{"formula": "SnZrSe4", "sg": "P-3m1, no. 164", "xc": "rev-vdW-DF2", "mean atomic volume [Å3/atom]": 25.8}
{"formula": "3C-SiC", "lab value": "volume 10.35 Å³/atom (diffraction)", "xc": "GFN1-xTB (tight binding)", "mean atomic volume [Å3/atom]": 11.3}
{"formula": "NbNiSi", "sg": "P42/mmc, no. 131", "xc": "SevenNet-0 (machine-learned potential)", "mean atomic volume [Å3/atom]": 15.5}
{"formula": "Ni2ZnC", "sg": "Fm-3m, no. 225", "xc": "r2SCAN", "mean atomic volume [Å3/atom]": 9.9}
{"formula": "Ga5P3As2", "sg": "R3m, no. 160", "xc": "CHGNet 0.3.0 (machine-learned potential)", "mean atomic volume [Å3/atom]": 21.8}
{"formula": "Si2GeSn", "sg": "R3m, no. 160", "case": "uniaxial [11-20] strain of -0.5%", "xc": "GFN1-xTB (tight binding)", "mean atomic volume [Å3/atom]": 24.5}
{"formula": "In", "sg": "Pm-3m", "case": "at 1 GPa", "lab value": "In (I4/mmm) at ambient pressure: volume 26.14 Å³/atom (diffraction)", "xc": "r2SCAN", "mean atomic volume [Å3/atom]": 27.5}
{"formula": "MgCd2SeTe2", "sg": "Cm", "case": "+3% uniaxial strain along [010]", "xc": "RPBE", "mean atomic volume [Å3/atom]": 34.8}
{"formula": "GdNiAg12", "sg": "Fm-3c", "xc": "PBE+U", "mean atomic volume [Å3/atom]": 19.3}
{"formula": "Li2CuGaAs2", "sg": "R3m, no. 160", "case": "P = 10 GPa", "xc": "vdW-DF-cx", "mean atomic volume [Å3/atom]": 15.3}
{"formula": "SnSi3O8", "sg": "C2/m, no. 12", "case": "P = 6 GPa", "xc": "rigid-ion Morse (force field)", "mean atomic volume [Å3/atom]": 9.0}
{"formula": "CuInBr2I2", "sg": "P2/m", "xc": "MACE-MPA-0+D3(BJ) (machine-learned potential)", "mean atomic volume [Å3/atom]": 29.6}
{"formula": "Ca3La3Sn2", "sg": "Pmmm, no. 47", "case": "-3% biaxial strain parallel to (001)", "xc": "PBEsol", "mean atomic volume [Å3/atom]": 29.4}
{"formula": "HfCrSb2", "sg": "P-3m1, no. 164", "xc": "PET-OMat-S (machine-learned potential)", "mean atomic volume [Å3/atom]": 22.8}
{"formula": "Hf2CSi", "sg": "Pmmn, no. 59", "case": "P = 12 GPa", "xc": "PET-OMat-S (machine-learned potential)", "mean atomic volume [Å3/atom]": 14.7}
{"formula": "HfZr4N5", "sg": "I4/m", "case": "-0.5% uniaxial strain along [001]", "xc": "PBEsol", "mean atomic volume [Å3/atom]": 11.7}
{"formula": "In4SbAs3", "sg": "P-43m, no. 215", "xc": "PBE+D3", "mean atomic volume [Å3/atom]": 30.9}
{"formula": "rock-salt GeS", "sg": "Fm-3m", "lab value": "GeS (Pnma): volume 20.54 Å³/atom (diffraction)", "xc": "rev-vdW-DF2", "mean atomic volume [Å3/atom]": 19.8}
{"formula": "Al3PAs2", "sg": "I-4m2, no. 119", "xc": "GFN1-xTB (tight binding)", "mean atomic volume [Å3/atom]": 21.5}
{"formula": "Au2AgAl", "sg": "P-6m2", "case": "at 0.5 GPa", "xc": "LDA", "mean atomic volume [Å3/atom]": 18.5}
{"formula": "antifluorite Li2Te", "sg": "Fm-3m, no. 225", "case": "uniaxial [001] strain of +1.5%", "lab value": "unstrained Li2Te (Fm-3m): volume 22.93 Å³/atom (diffraction)", "xc": "PET-MAD-S 1.6 (machine-learned potential)", "mean atomic volume [Å3/atom]": 23.0}
{"formula": "Mo5B2Si", "sg": "I4/mcm", "lab value": "volume 12.47 Å³/atom (diffraction)", "xc": "r2SCAN", "mean atomic volume [Å3/atom]": 12.6}
{"formula": "Mo3WSe8", "sg": "Imm2, no. 44", "case": "+2.4% biaxial strain parallel to (010)", "xc": "PET-OMat-S+D3(BJ) (machine-learned potential)", "mean atomic volume [Å3/atom]": 20.5}
{"formula": "ZrMoN2", "sg": "P3m1, no. 156", "xc": "PBEsol", "mean atomic volume [Å3/atom]": 10.9}
{"formula": "HfZrO4", "sg": "P-4m2", "case": "+1.6% biaxial strain in the (001) plane", "xc": "PET-OMat-S (machine-learned potential)", "mean atomic volume [Å3/atom]": 11.7}
{"formula": "NaLaSn2O6", "sg": "I-42m, no. 121", "xc": "SevenNet-0 (machine-learned potential)", "mean atomic volume [Å3/atom]": 13.3}
{"formula": "rocksalt NaF", "sg": "Fm-3m, no. 225", "lab value": "volume 12.44 Å³/atom (303 K, diffraction)", "xc": "r2SCAN", "mean atomic volume [Å3/atom]": 12.0}
{"formula": "Sn5S2Se3", "sg": "Immm, no. 71", "case": "P = 0.5 GPa", "xc": "PBEsol", "mean atomic volume [Å3/atom]": 25.0}
{"formula": "SnSiGe2", "sg": "P3m1, no. 156", "xc": "PBE", "mean atomic volume [Å3/atom]": 25.8}
{"formula": "Ni3AgCu2Sn2", "sg": "Pmm2, no. 25", "xc": "PET-OMat-S (machine-learned potential)", "mean atomic volume [Å3/atom]": 14.4}
{"formula": "hexagonal-diamond Ge", "sg": "P63/mmc", "case": "+2.4% biaxial strain in the (10-10) plane", "lab value": "unstrained Ge (Fd-3m): volume 22.63 Å³/atom (diffraction)", "xc": "PBE", "mean atomic volume [Å3/atom]": 25.0}
{"formula": "PtPdGeSi", "sg": "Pmc21, no. 26", "case": "uniaxial [001] strain of +1.6%", "xc": "PBEsol", "mean atomic volume [Å3/atom]": 15.4}